| compound | space group | case | theory | remark | calculated bandgap [eV] | measured |
|---|---|---|---|---|---|---|
| orthorhombic Pb2CdMgO4 | Pmm2 | - | rev-vdW-DF2 | - | 1.28 | - |
| hexagonal RuSc6Se2 | P-62m | at 12 GPa | HSE06 hybrid DFT | - | 0.00 | - |
| Ge3SnHf2O9 | P4/mmm | at 1.5 GPa | DFT (PBEsol) | - | 1.45 | - |
| In6P3AsSb2 | P3m1 | +2% uniaxial strain along [0001], other dimensions held | r2SCAN meta-GGA | - | 0.00 | - |
| trigonal BiZnBaH | P3m1 | - | vdW-DF3-opt2 | - | 0.33 | - |
| rhombohedral V2TaN3 | R32 | - | r2SCAN meta-GGA | - | 0.00 | - |
| tetragonal Au2PtIn3 | P4/mmm | - | HSE06 hybrid DFT | - | 0.00 | - |
| monoclinic Cu6Ba3SiGe2 | C2/m | - | HSE06 hybrid DFT | - | 0.00 | - |
| scheelite NbLuO4 | I41/a | +2.4% biaxial strain in the (001) plane, other dimensions held | TM | - | 3.94 | - |
| cubic Zn7Ta | Fm-3m | -1.5% uniaxial strain along [111] | HSE06 hybrid DFT | - | 0.00 | - |
| trigonal MgCd2SSe2 | P-3m1 | - | DFT-LDA | - | 0.20 | - |
| high-temperature tetragonal NbPO5 | - | - | DSH | - | 6.40 | - |
| tetragonal CaSeO4 | I41/a | - | HSE06@PBE | - | 5.47 | - |
| Hg2ZnS3 | P-3m1 | - | r2SCAN meta-GGA | - | 0.00 | - |
| Ba2Au6AlTl5 | Pm | - | HISS | - | 0.00 | - |
| triclinic C5H9NO6S | P-1 | +3% uniaxial strain along [001], other dimensions held | r²SCAN+D4 | - | 3.55 | - |
| orthorhombic In2AgLiSe4 | Aem2 | - | AM05 | - | 0.00 | - |
| orthorhombic Ga3InAsPSb2 | I212121 | - | DFT (PBEsol) | - | 0.00 | - |
| FeRh2Zn | P4/mmm | - | PBEsol+DMFT | - | 0.00 | - |
| triclinic C22H14 | P-1 | at 0.5 GPa | rVV10 | - | 0.50 | C22H14 (P-1) at ambient pressure: optical gap 1.84 eV (single crystal, 20 K, transmission EELS) |
| orthorhombic CTe2 | Cmce | at 3 GPa | r²SCAN+D3(BJ) | - | 0.00 | - |
| CsRb2MnO4 | I-42m | - | DFT (PBEsol) | - | 1.25 | - |
| monoclinic C2H4P4 | Cc | - | r²SCAN+D3(BJ) | - | 2.17 | - |
| orthorhombic Co5CrTi6 | Cmmm | - | DFT (PBEsol) | - | 0.00 | - |
| trigonal Zr3HfSb2As2 | P3m1 | - | optB88-vdW | - | 0.00 | - |
| trigonal ZnCd2S3 | P3m1 | - | revPBE0 | - | 3.13 | - |
| monoclinic LuYSrF8 | C2/m | - | r²SCANh | doubtful: the cells may differ in a second way, such as a distortion that only some of them made, so their differences needn't come from the stated change | 8.93 | - |
| tetragonal GaAl2P2As | I4mm | +1.5% biaxial strain in the (110) plane, other dimensions held | HSE03 | - | 0.00 | - |
| triclinic Cu2MgSiSSe3 | P1 | P1 order with 67% unlike pairs | GW (G0W0 from HSE06) | - | 2.50 | - |
| trigonal BiRhBaO6 | P312 | - | DFT (PBEsol) | - | 0.00 | - |
| monoclinic C6N6O3 | P21/c | at 4 GPa | HSEsol | - | 4.75 | - |
| tetragonal NiAg9Ta2 | P4/mmm | - | EV93 | - | 0.00 | - |